DFT results

| Formula | Space group | System | Functional | Remark | Result | lab value |
|---|---|---|---|---|---|---|
| Mg-Cu-In compound Mg3Cu2In | P4/mmm | -0.75% biaxial strain in the (001) plane | PBEsol | doubtful: the k-mesh, or the interpolation on it, may be too coarse; without LO-TO splitting | top optical phonon 263 cm⁻¹ | - |
| ordered Sr0.5Ca0.5SbN | Pm | - | GAM | - | energy of mixing from CaSbN and SrSbN in the P21/m structure 19.90 meV/atom | - |
| Ga4BAs5 | I-4m2 | +1% uniaxial strain along [100] | revPBE0 | - | theoretical smallest direct gap 1.786 eV; energy relative to the unstrained cell 0.891 meV/atom; uniaxial stress, positive in tension 1.339 GPa | - |
| Rb3Cr3Se2S4 | P1 | - | MACE-MPA-0 (machine-learned potential) | - | transverse speed of sound in a polycrystal 2.580 km/s; elastic Debye temperature 300.1 K | - |
| ordered Sn0.375Ge0.625 | P-4m2 | - | r²SCAN | - | density of states within about 0.2 eV of the Fermi level 0.028 states/eV per atom | - |
| ordered Al0.6Ga0.4Sb0.4As0.6 | Cm | +1% biaxial strain in the (001) plane, other dimensions held | r²SCAN | without LO-TO splitting | top optical phonon 346 cm⁻¹ | - |
| titanium niobium carbide TiNb2C2 | R-3m | - | r²SCAN | - | density 6.830 g/cm³; mean distance to the nearest neighbour 2.170 Å; lattice constant a 3.126 Å; lattice constant c 22.22 Å; mean distance from the Ti site to its 6 nearest neighbours 2.208 Å | - |
| indium gallium nitride InGa2N3 | Imm2 | at 7.5 GPa | HSE06 | - | theoretical band gap 2.11 eV | - |
| calcium vanadium oxide Ca5VO6 | C2/m | - | PBEsol | not the ground state; without LO-TO splitting | top optical phonon 477 cm⁻¹ | - |
| Pt-Au compound Pt3Au2 | P-3m1 | +3% biaxial strain in the (11-20) plane, other dimensions held | LDA | - | density of states within about 0.2 eV of the Fermi level 1.036 states/eV per atom | - |
| yttrium titanium fluoride YTiF6 | Fm-3m | - | LDA | - | theoretical band gap 0.00 eV | - |
| Ti3VC2As2 | P3m1 | - | MS1 | - | density of states within about 0.2 eV of the Fermi level 0.507 states/eV per atom | - |
| Pb4SnSTe4 | R-3m | +2% biaxial strain in the (10-10) plane, other dimensions held | HSE06 | without LO-TO splitting | top optical phonon 179 cm⁻¹ | - |
| rubidium lutetium ruthenium hydride RbLuRuH6 | F-43m | - | PBEsol+SOC | - | mean electron mass 0.79 electron masses | - |
| tantalum(III) nitride | P6_3/mmc | - | r2SCAN+rVV10 | - | volume 10.6 Å³ per atom | volume = 9.89 Å³/atom (diffraction) |
| Ti3S2Te4 | P3m1 | at 4 GPa | BEEF-vdW | - | volume 23.1 Å³ per atom | - |